Computed values

When rhombohedral Ba2 I1 Sb1 [R3̄m, #166] is calculated with PBE, the formation energy per atom is -1.43 eV atom⁻¹.
When MgBeSi2N4 [Pc] is calculated with PBE, the net magnetization is 0.00 μB per atom.
We ran PBE on tetragonal As1 Co1 O6 V1 [P4₂nm, #102] and found that its cell volume per atom is 9.5 Å3/atom.
When monoclinic HfW₂O₈ (hafnium tungstate) [P2, #3] is calculated with r2SCANh, the calculated smallest direct gap is 4.43 eV, the calculated band gap in the presence of spin-orbit coupling is 4.19 eV, the theoretical density is 7.98 g/cc and the energy above the convex hull of competing phases is 58 meV/atom.
We ran PBE on cubic Nb1 Rh1 Sb1 [F4̄3m, #216] and found that its maximum local moment m_max is 0.55 μB, its magnetisation μ0M is 0.16 T, its magnitude of the spin polarization at the Fermi level is 38 % and its energetic preference for ferromagnetism over the lowest-lying alternative ordering is 12 meV per magnetic atom.
We ran r2SCAN+rVV10 on GdBiO4 [I41/a] and found that its formation energy per atom is -2.22 eV atom⁻¹.
We ran HSE06 on cubic perovskite SrNbO₃ [Pm3̄m, #221] and found that its cell volume per atom is 13.0 Å3/atom. In the lab, SrNbO3 (Pnma) shows a volume of 13.07 Å³/atom (diffraction).
We ran r2SCAN on hexagonal Be1 Pt1 [P6₃/mmc, #194] and found that its shear elastic modulus is 76 GPa and its Young's modulus E is 202 GPa.